| formula | symmetry | functional | result | measured |
|---|---|---|---|---|
| SnHgRb2Te4 | I-42m | AMSET without the carriers' screening of phonons (r²SCAN's bands fitted to HSE06's, with spin-orbit coupling) | relative contribution of polar optical phonons to electron scattering in the pure crystal at 900 K 98 %; thermoelectric power factor (PF) anisotropy ratio, best/worst axis, with electron doping optimised for the best axis (AMSET, T = 900 K) 1.2; AMSET-calculated best-axis power factor (PF) at 900 K, maximized over electron concentration 4.7 μW/(cm K²); n-type electrical conductivity from AMSET at a carrier density of 10¹⁹ cm⁻³ and T = 900 K 34 S/cm; μe (n = 10¹⁹ cm⁻³, 900 K, AMSET) 22 cm² V⁻¹ s⁻¹ | - |
| chalcopyrite CuInS2 | I-42d | r²SCAN+rVV10 | mean atomic volume 21 Å3/atom | volume = 21.04 Å³/atom (diffraction) |